First-principles data

According to GLLB-SC, In<sub>2</sub>SeS (P-3m1) (+1% biaxial strain in the (0001) plane) has a mean electron mass of 0.13 m_e. At the HSE06@PBE level, Ta<sub>3</sub>NbO<sub>10</sub> (Pm) shows a calculated band gap of 3.7 eV. According to DFT (PBEsol), a sheet of ZrPtS<sub>4</sub> has a lowest optical phonon at the zone centre (negative if imaginary) of -130.4 cm⁻¹. According to BKS (force field), alpha-quartz silica (P3<sub>1</sub>21) has an energy relative to the P6222 structure of -11.43 meV/atom. In experiments on GaP (phase not stated) at ambient pressure, the hole mass is 0.6 m_e (4 K). According to DFT (PBE), gallium phosphide (GaP) (R-3m) (at 8 GPa) has a hole mass (harmonic mean over directions) of 0.251 m_e. At the DFT (PBEsol) level, Ti2NiZn (P4/mmm) (on the lattice of Mn2NiZn) shows a mean distance to the nearest neighbour of 2.500 Å and a mean distance from the Ti site to its 14 nearest neighbours of 2.687 Å. At the DFT (LDA) level, Zn4SeTe3 (P4mm) (remark: without LO-TO splitting) shows a top optical phonon of 237 cm-1. Measurements on CaAgAs (P-62m) find a volume of 21.32 Å³/atom (diffraction). According to DFT (LDA), CaAgAs (P63/mmc) has a volume of 21 Å³/atom. According to r²SCAN+SOC, Cs<sub>2</sub>InYBr<sub>6</sub> (Fm-3m) has a lowest optical phonon at the zone centre (negative if imaginary) of -29.29 cm⁻¹. According to SevenNet-l3i5 (machine-learned potential), KNaVNbO<sub>6</sub> (Pmmm) (on the lattice of KNaTaNbO6) has a lowest optical phonon at the zone centre (negative if imaginary) of -554.4 cm⁻¹. According to SevenNet-l3i5 (machine-learned potential), Hf<sub>5</sub>TiN<sub>6</sub> (P-3m1) has a volume of 11 Å³/atom. At the SevenNet-0 (machine-learned potential) level, Cd<sub>2</sub>SeS (P-4m2) shows a lowest optical phonon at the zone centre (negative if imaginary) of 49.75 cm⁻¹. According to DFT (PBE), barium hydride (BaH<sub>2</sub>) (P6<sub>3</sub>/mmc) (remark: doubtful: it includes the strain energy of another functional's geometry) has an energy relative to the Pnma structure of 22.96 meV/atom. According to DFT (PBEsol), Fe<sub>3</sub>Pt<sub>2</sub>Ni<sub>3</sub> (Pmmm) (+1.5% shear strain between [100] and [010]) has a net moment of 1.5 μB/atom. According to PW91, Cd<sub>2</sub>Mg<sub>3</sub>S<sub>4</sub>Te (R3m) has a mean electron mass of 0.17 m_e. According to DFT (PBE), MgZnO<sub>2</sub> (R-3m) (+2% biaxial strain in the (0001) plane) has a static permittivity of 21.